Sr3Ga (P4/mmm) | HSE12s | calculated band gap 0.00 eV
Ir5RhCo10 (C222) | PBEsol | formation energy 0.04 eV/atom
Sr4SnGeO8 (Cmmm) | rigid-ion Morse (force field) | shear modulus (Hill average) 59.88 GPa | Young's modulus (Hill average) 154.3 GPa | Poisson's ratio (Hill average) 0.288 | longitudinal speed of sound in a polycrystal 5.959 km/s | transverse speed of sound in a polycrystal 3.250 km/s | elastic Debye temperature 447.6 K
SiSb4Se7 (P-3m1) | vdW-DF3-opt2 | volume 25.9 Å³/atom
CaTiF6 (calcium fluorotitanate) (R-3) | r²SCAN | volume 15.4 Å³/atom; vs experimental value: CaTiF6 (R-3m): volume 16.99 Å³/atom (diffraction)
RbZnCoH6 (P312) | LDA | calculated band gap 1.57 eV
NiSi (nickel monosilicide) (C2/m), same cell size and shape as NiGe | HISS | density of states within about 0.2 eV of the Fermi level 0.216 states/eV per atom
Na2Fe2OSe2 (I4/mmm), spins 90° spiral | PBEsol | net magnetic moment 0.00 μB/atom
Li4B4TeSSe6 (P1) | BEEF-vdW | formation energy -0.54 eV/atom
C (carbon) (C2/m) | mBJ | calculated band gap 4.56 eV; vs experimental value: C (diamond): band gap 5.47 eV (near room temperature)
In2Cu2Hf2Se5S (Pm), +3% uniaxial strain along [100] | SOGGA | calculated smallest direct gap 0.315 eV
Mg4HfAg5 (P4/mmm) | r²SCAN | volume 18.2 Å³/atom
CoAgAl2 (Fm-3m), at a pressure of 5 GPa | PBEsol | density of states within about 0.2 eV of the Fermi level 0.548 states/eV per atom | mean Fermi velocity 5.438 10⁵ m/s
Sc3Au2Cu (P-3m1) | r²SCAN | elastic constant C33 166.9 GPa | elastic constant C44 37.77 GPa | Poisson's ratio (Hill average) 0.332 | longitudinal speed of sound in a polycrystal 4.310 km/s | transverse speed of sound in a polycrystal 2.161 km/s | elastic Debye temperature 272.1 K
Cs2UI6 (Fm-3m) | PBEsol (remark: doubtful) | density of states within about 0.2 eV of the Fermi level 1.306 states/eV per atom | spin polarisation near the Fermi level 100 %
NaSrZrBiO6 (F-43m) | r²SCAN | lattice constant a 8.266 Å | density 5.960 g/cm³ | mean distance to the nearest neighbour 2.236 Å
LaCuGe (P-6m2), biaxial ε_∥ = -0.75%, (0001) plane | vdW-DF3-opt1 | lowest optical phonon at the zone centre (negative if imaginary) 94.97 cm⁻¹
LiS (lithium persulfide) (P63/mmc), biaxial ε_∥ = +4.5%, (0001) plane | r²SCAN | hole mass (harmonic mean over directions) 0.909 m_e | energy relative to the unstrained cell 20.18 meV/atom | mean in-plane stress, positive in tension 4.064 GPa
CoNi3Cu4 (P4mm) | MACE-MPA-0 (machine-learned potential) | lowest optical phonon at the zone centre (negative if imaginary) 128.9 cm⁻¹
C3H9ClSi (P21/m), shear strain of +3.6% between the [001] and [010] directions | rVV10 (remark: doubtful) | hole mass (harmonic mean over directions) 1.948 m_e
Cd5HgSTe5 (Pmm2) | MVS | mean electron effective mass 0.15 m_e
C12H16CdN2Se8 (C2/m) | HSE06+D3(BJ) | calculated smallest direct gap 1.742 eV
GdBiSO2 (Cm) | SOGGA11 | net magnetic moment 1.40 μB/atom
C6H10O6 (C2) | evGW0@r2SCAN | calculated band gap 8.64 eV